Simulation summary

PtS₂, sheet | DFT-HSE06 | calculated lowest direct bandgap: 2.891 eV
HfCdO₃ (space group R32) | MACE-MPA-0+D3(BJ) (machine-learned potential) | E_f: -2.69 eV per atom
W₃Ge₂Si₄ (space group Cm), +2.25% biaxial strain parallel to (001), zero out-of-plane strain | DFT-r2SCAN (remark: doubtful) | elastic strain energy: 22.87 meV per atom
6H-CdI₂ (space group P3̄m1), biaxial ε∥ = -1.5%, (0001) plane | PET-OMAD-S+D3(BJ) (machine-learned potential) | min. optical phonon freq. at Γ (imag. as negative): 17.88 cm⁻¹
SnZnO2 (space group P4mm) | DFT (LDA) | volume: 16.1 Å³/atom
Cr₂PtO₄ (space group Imma) | PBE+U | volume: 11.6 Å³/atom
GeSi5N8 (space group Pm), +1.5% biaxial strain in the (001) plane | PET-OMat-S (machine-learned potential) | elastic strain energy: 6.356 meV per atom | mean biaxial stress (tension positive): 6.109 GPa
anatase-type ZrO₂ | DFT-PBEsol (remark: doubtful: it includes the strain energy of another functional's geometry) | E_f: -3.47 eV per atom; vs experiment: ZrO2 (monoclinic, P21/c): formation enthalpy -1080 kJ/mol (298 K)
Co (space group Fm3̄m) | DFT (LDA) | C12: 210.5 GPa | C44: 167.9 GPa | maximum spin magnetic moment on a single atom: 1.651 μB | isotropic Poisson ratio (VRH): 0.300 | polycrystalline longitudinal elastic wave velocity vl: 6.595 km s⁻¹ | shear sound speed (polycrystalline): 3.528 km s⁻¹; vs experiment: C12 160 GPa (298 K), C44 92 GPa (298 K), Poisson's ratio 0.337 (β (fcc), 298 K); Co (P63/mmc): longitudinal speed of sound 5.827 km/s (298 K), transverse speed of sound 3.1 km/s (293 K); Co (cubic close-packed (fcc), nanocrystalline, Fm-3m): ordered moment 1.8 μB (film, 21.6 nm, for Co, 300 K, SQUID magnetometry)
AlZr₃ (space group Pm3̄m) | DFT-PBEsol | average DOS within approximately ±0.2 eV of the Fermi level: 0.719 states/eV per atom | Fermi-surface average of vF: 3.418 10⁵ m/s
ordered Ge₀.₇₅Si₀.₂₅ (space group R3m), biaxial ε∥ = -1.5%, (0001) plane | DFT-PBEsol | volume: 21.5 Å³/atom
Mn₆Sr₂As₅ (space group I4/mmm) | DFT-PBE | volume: 19.9 Å³/atom
Lu₂MgO₄ (space group I4/mmm) | MACE-MPA-0 (machine-learned potential) | volume: 11.5 Å³/atom
Al₃P₂As (space group P3m1), uniaxial [0001] strain of +1.5% | DFT (LDA) (remark: without LO-TO splitting) | ω_max(Γ): 434 cm⁻¹
Al₂O₃ (space group R3̄) | DFT (LDA) | volume: 8.8 Å³/atom; vs experiment: Al2O3 (R-3c): volume 8.47 Å³/atom (diffraction)
ordered CdSe₀.₇₅Te₀.₂₅ (space group P3m1) | DFT-PBEsol | shear modulus (VRH average): 13.95 GPa | isotropic Young's modulus in the Voigt–Reuss–Hill (VRH) scheme: 38.19 GPa | C11: 67.86 GPa | C12: 41.68 GPa | C13: 34.81 GPa | C33: 77.32 GPa
PdRuSi (space group P-62m), +2% biaxial strain in the (0001) plane, other dimensions held | MACE-MPA-0 (machine-learned potential) | elastic strain energy: 15.27 meV per atom | mean biaxial stress (tension positive): 8.294 GPa
Sn5Si3 (space group P3m1) | WC (remark: doubtful: it includes the strain energy of another functional's geometry) | E_f: 0.18 eV per atom
ordered Mg₀.₅Zn₀.₅Se (space group P3m1) | PET-OMat-S+D3(BJ) (machine-learned potential) | shear modulus (VRH average): 19.01 GPa | isotropic Young's modulus in the Voigt–Reuss–Hill (VRH) scheme: 51.16 GPa | energy difference ΔE with respect to the R3m phase: 1.02 meV per atom | isotropic Poisson ratio (VRH): 0.346 | polycrystalline longitudinal elastic wave velocity vl: 4.363 km s⁻¹ | shear sound speed (polycrystalline): 2.119 km s⁻¹
WNbS₂Se₂ (space group P6̄m2), at a pressure of 1 GPa | GFN1-xTB (tight binding) | average DOS within approximately ±0.2 eV of the Fermi level: 0.823 states/eV per atom
AgCu2In (space group F-43m) | r2SCAN+SOC | volume: 15.4 Å³/atom
AlGaNP (space group P3m1) | PET-OMAD-S (machine-learned potential) | min. optical phonon freq. at Γ (imag. as negative): 69.81 cm⁻¹
NbInBa₄O₈ (space group C2/m), at a pressure of 12 GPa | DFT-r2SCAN | maximum first-shell bond length around indium: 2.170 Å | relative change in volume ΔV/V0: -8.378 %
Cd2SSe (space group P4/nmm) | rev-vdW-DF2 | E_f: -0.55 eV per atom